Computed values

formula  space group  case  theory  computed bandgap energy [eV]  observed
ScHfPtPd  F4̄3m  -  r2SCAN+D3(BJ)-ATM  0.0  -
La₃Zn₂Al  P4/mmm  -  HSE  0.0  -
Ba₂MgIn₃  Cm  at a pressure of 1.5 GPa  r²SCAN  0.0  -
InGa2AlSb4  Amm2  -3% biaxial strain in the (100) plane, other dimensions held  B3LYP  1.2  -
ordered ZnSe₀.₅Te₀.₅  I4̄2d  -  GGA-PBEsol  1.2  ZnSe0.5Te0.5 (alloy, F-43m): band gap 2.3 eV
SnSb₂Te₄  R3̄m  -  HSE  0.5  -
ordered In₀.₅Al₀.₅N  Cm  -  HLE17  1.7  In0.5Al0.5N (alloy, wurtzite, P63mc): optical gap 2.56 eV (film, sputtered on sapphire, degenerate n-type 10^20-10^21 cm-3, Burstein-Moss shifted)
NbO  Pm-3m  +1% uniaxial strain along [111], other dimensions held  N12  0.0  unstrained NbO (Pm-3m): band gap 0 eV (a metal, no gap)